Calculated properties

GGA-PBE run on MgCd₂Zn₂S₅ (space group #12) (remark: doubtful: the gap is so narrow that the bands may be inverted) finished: mean electron mass = 0.23 electron masses
GGA-PBEsol run on AlBNSb (space group #8), -0.75% [010] uniaxial strain finished: density of states within about 0.2 eV of the Fermi level = 0.286 states/eV per atom
GFN1-xTB (tight binding) run on ordered WS₀.₅Se₁.₅, two-dimensional structure, uniaxially strained in-plane by +3%, normal to a shortest lattice vector, remaining dimensions unchanged finished: calculated band gap = 1.8 eV
GGA-PBEsol run on ordered Mg₁.₅Cd₁.₅Sb₂ (space group #111) finished: volume = 29 Å³ per atom
HSE03 run on PdCrO₂ (space group #12), +3% [010] uniaxial strain finished: largest spin moment on one atom = 2.345 μB [observed: PdCrO2 (R-3m): ordered moment = 2.2 μB (for Cr, at 2 K, by neutron diffraction, on a single crystal)]
WC run on Mg₂HfSiO₆ (space group #9) finished: mean electron mass = 0.44 electron masses
GFN1-xTB (tight binding) run on ordered Sn₀.₀₆₂₅Ge₀.₅₆₂₅Si₀.₃₇₅ (space group #156) (remark: without LO-TO splitting) finished: top optical phonon = 443 cm⁻¹
GGA-PBEsol run on Ni₄Ag₅Sn₃ (space group #156), at a pressure of 1.5 GPa finished: volume = 15 Å³ per atom
GGA-PBE run on Ba₃TaTi₂O₉ (space group #123), +1% [110] uniaxial strain finished: volume = 14 Å³ per atom
vdW-DF run on Li₅Sn₇ (space group #107) finished: energy of formation = -0.2 eV per atom
PET-OMat-S (machine-learned potential) run on TaMo (space group #221) (remark: without LO-TO splitting) finished: top optical phonon = 221 cm⁻¹
r²SCAN run on ordered Sn₀.₂₅Si₀.₇₅O₂ (space group #143), (0001) biaxial strain, ε = +3% finished: calculated band gap = 4.0 eV
r²SCAN run on YSc₂N₃ (space group #10) finished: volume = 13 Å³ per atom
revPBE run on CrTaC2 (space group P4/mmm) finished: energy of formation = -0.3 eV per atom
PBE+D3(BJ) run on indium(II) sulfide (InS) (space group #12) finished: mean electron mass = 0.27 electron masses [observed: InS (orthorhombic, Pnnm): electron mass = 0.4 m_e]
PBE+D3(BJ) run on ordered WS₁.₅Se₀.₅ (space group #156), at a pressure of 4.5 GPa finished: lowest optical phonon at the zone centre (negative if imaginary) = 40.30 cm⁻¹, mean electronic relative permittivity = 13.06, long-wavelength refractive index (mean over directions) = 3.614
GGA-PBE run on TaCrP (space group #62) finished: net moment = 0.5 μB per atom
SevenNet-l3i5 (machine-learned potential) run on Ga₅AlN₆ (space group #8), -3.6% [010] uniaxial strain finished: energy relative to the unstrained cell = 12.95 meV/atom, uniaxial stress, positive in tension = -10.15 GPa
GGA-PBEsol run on In₂GaAlO₆ (space group #146), (0001) biaxial strain, ε = +2% finished: lattice constant a = 5.273 Å, lattice constant c = 13.80 Å, density = 6.331 g/cm³, mean distance to the nearest neighbour = 1.984 Å, shortest distance from Ga to its first shell of neighbours = 1.977 Å, longest distance from Ga to its first shell of neighbours = 2.095 Å
GGA-PBEsol run on InCuO (space group #13), +4.5% [100] uniaxial strain finished: lattice constant a = 4.944 Å, lattice constant b = 6.506 Å, lattice constant c = 6.536 Å, density = 6.357 g/cm³, mean distance to the nearest neighbour = 1.980 Å, shortest distance from Cu to its first shell of neighbours = 1.805 Å
PET-OMat-S (machine-learned potential) run on PtNiSi2 (space group Pmn21), Pm order with 100% unlike pairs finished: volume = 14 Å³ per atom
GGA-PBE run on Ta₃VO₁₀ (space group #25), using the Ta₃NbO₁₀ cell parameters finished: mean distance to the nearest neighbour = 1.901 Å, mean distance from the V site to its 5 nearest neighbours = 1.911 Å
rigid-ion Morse (force field) run on ordered Sn₀.₅Si₀.₅O₂ (space group #109) finished: volume = 10 Å³ per atom
GGA-PBEsol run on CrN (space group P63/mmc), on the lattice of MoN finished: density of states within about 0.2 eV of the Fermi level = 0.985 states/eV per atom, spin polarisation near the Fermi level = 5.39 %, largest spin moment on one atom = 0.238 μB [observed: unstrained CrN (orthorhombic, Pnma): ordered moment = 2.4 μB (for Cr)]
r²SCAN run on In₂AlSb₃ (space group #119), (001) biaxial strain, ε = -0.5% finished: strain normal to the (001) plane = 0.499 %
r²SCAN run on Hf₂TiMoSi₄ (space group #6), (001) biaxial strain, ε = -2% finished: lattice constant a = 4.973 Å, lattice constant b = 3.641 Å, lattice constant c = 6.783 Å, density = 8.290 g/cm³, mean distance to the nearest neighbour = 2.472 Å, shortest distance from Mo to its first shell of neighbours = 2.573 Å
GGA-PBEsol run on Ag₃Zn₃Ge₂ (space group #25) (remark: doubtful: it includes the strain energy of another functional's geometry) finished: energy of formation = 0.1 eV per atom
r²SCAN run on TaNSe (space group #14), -1.6% [010] uniaxial strain finished: volume = 15 Å³ per atom
PBE0 run on ordered Mg₀.₅Hg₀.₅I₂ (space group #115) finished: calculated smallest direct gap = 3.360 eV
PBE+D3(BJ) run on zinc germanium dinitride (ZnGeN₂) (space group #187), using the ZnSiN₂ cell parameters finished: mean distance to the nearest neighbour = 1.812 Å, mean distance from the Ge site to its 3 nearest neighbours = 1.812 Å
LDA run on WMoC (space group #156), -4.5% [11̄00] uniaxial strain finished: density of states within about 0.2 eV of the Fermi level = 0.499 states/eV per atom, mean Fermi velocity = 6.569 10⁵ m/s
PET-OMAD-S (machine-learned potential) run on Hf₄Ti₃N₇ (space group #12), -2% [010] uniaxial strain finished: volume = 10 Å³ per atom